evGW@r2SCAN run on magnesium titanate (MgTiO3) (space group #12), fixed MgSiO3 cell finished: calculated min. direct gap = 7.664 eV [measured: unstrained MgTiO3 (R-3): band gap 3.7 eV (298 K)]
GW (G0W0@HSE06) run on magnesium peroxide (MgO2) (space group #205), -3% (001) biaxial strain finished: calculated min. direct gap = 8.642 eV [measured: MgO2 (Pa-3): optical gap 4.41 eV (nanostructure, UV-Vis absorption)]
r2SCAN+D3(BJ) run on Te2Se (space group #160), -3% (0001) biaxial strain, out-of-plane dimension fixed finished: calculated min. direct gap = 0.852 eV
HSE run on CuAlSiSe4 (space group #82) finished: calculated min. direct gap = 3.014 eV
ωB97X run on indium scandium oxide (InSc3O6) (space group #148) finished: calculated min. direct gap = 10.86 eV
r2SCAN+D3(BJ) run on cinnabar (HgS) (space group P3221), +1% biaxial strain in the (0001) plane (remark: doubtful: two programs disagree under rev-vdW-DF2) finished: calculated min. direct gap = 1.786 eV [measured: unstrained HgS (P3121): band gap 2.0 eV (red form)]
HISS+SOC run on Hg3SSeTe (space group #8), fixed Cd3SSeTe cell (remark: doubtful: the gap is so narrow that the bands may be crossed or inverted) finished: calculated min. direct gap = 0.075 eV
HSE06+D3(BJ) run on InPS3 (space group #12) finished: calculated min. direct gap = 1.774 eV, hole effective mass (harmonic mean over directions) = 0.547 mₑ